DFT results

MoFeO4 in #13
functional: r²SCAN+U
maximum local spin magnetic moment μ_spin within a sphere: 3.42 μ_B

KAgMnI4 in I-4
functional: r²SCAN+U+rVV10
maximum local spin magnetic moment μ_spin within a sphere: 4.56 μ_B

CoIn2TeO8 in Cmmm
functional: r²SCAN+U
maximum local spin magnetic moment μ_spin within a sphere: 2.45 μ_B

MnSe in #129
functional: r²SCAN+rVV10
maximum local spin magnetic moment μ_spin within a sphere: 4.09 μ_B

Zn2NiIrO6 in P21/c
functional: r²SCAN+U
maximum local spin magnetic moment μ_spin within a sphere: 1.65 μ_B
stabilization energy of the best altermagnetic state over the best competing magnetic state: -8.7 meV per magnetic atom

Ni2ZnF6 in #136
functional: r²SCAN+U
maximum local spin magnetic moment μ_spin within a sphere: 1.75 μ_B
stabilization energy of the best altermagnetic state over the best competing magnetic state: -0.9 meV per magnetic atom

wurtzite-derived MnGeN2
functional: r²SCAN
maximum local spin magnetic moment μ_spin within a sphere: 3.86 μ_B
splitting between spin-up and spin-down bands averaged over the top 1 eV of filled states: 0.022 eV
average spin splitting within 1 eV above the conduction band minimum: 0.007 eV
stabilization energy of the best altermagnetic state over the best competing magnetic state: 34 meV per magnetic atom
measured: ordered moment = 3.5 μB (for Mn, 298 K)

Cr2Al4O9 in #165
functional: r²SCAN+U
maximum local spin magnetic moment μ_spin within a sphere: 2.41 μ_B
stabilization energy of the best altermagnetic state over the best competing magnetic state: -2.3 meV per magnetic atom

Sc2CoSn2 in C2/m
functional: r²SCAN
maximum local spin magnetic moment μ_spin within a sphere: 0.94 μ_B

Cu2Pt9Rh in #123
functional: r²SCAN
maximum local spin magnetic moment μ_spin within a sphere: 0.97 μ_B

Ta2AgBa3O9 in #12
functional: r²SCAN
maximum local spin magnetic moment μ_spin within a sphere: 0.48 μ_B

Ga2CuIr2CoHf2 in #115
functional: r²SCAN
maximum local spin magnetic moment μ_spin within a sphere: 1.57 μ_B

RuCeSiH in #129
functional: r²SCAN
maximum local spin magnetic moment μ_spin within a sphere: 0.84 μ_B
measured: ordered moment = 1.68 μB (for Ce, 1.5 K, neutron powder diffraction)

In6MnCl8 in #148
functional: r²SCAN+U+rVV10
maximum local spin magnetic moment μ_spin within a sphere: 4.47 μ_B

SrFe3C4O12 in #146
functional: r²SCAN+U
maximum local spin magnetic moment μ_spin within a sphere: 3.46 μ_B

VMgSiO5 in #1
functional: r²SCAN+U
maximum local spin magnetic moment μ_spin within a sphere: 0.75 μ_B

Co6Ge2Si in #38
functional: r²SCAN
maximum local spin magnetic moment μ_spin within a sphere: 1.80 μ_B

AgCo2Sc3 in #123
functional: r²SCAN
maximum local spin magnetic moment μ_spin within a sphere: 1.30 μ_B

SnFe3Hf2 in #194
functional: r²SCAN
maximum local spin magnetic moment μ_spin within a sphere: 2.42 μ_B
stabilization energy of the best altermagnetic state over the best competing magnetic state: -304 meV per magnetic atom

AuCoNa4O5 in #63
functional: r²SCAN+U
maximum local spin magnetic moment μ_spin within a sphere: 2.75 μ_B

Y4P2Te in R-3m
functional: r²SCAN+rVV10
maximum local spin magnetic moment μ_spin within a sphere: 0.10 μ_B

UAlBa2O6 in #225
functional: r²SCAN+U
maximum local spin magnetic moment μ_spin within a sphere: 0.89 μ_B

BiZnTi6 in #200
functional: r²SCAN
maximum local spin magnetic moment μ_spin within a sphere: 0.52 μ_B

CeCrGe3 in P63/mmc
functional: r²SCAN
maximum local spin magnetic moment μ_spin within a sphere: 2.73 μ_B
stabilization energy of the best altermagnetic state over the best competing magnetic state: -45 meV per magnetic atom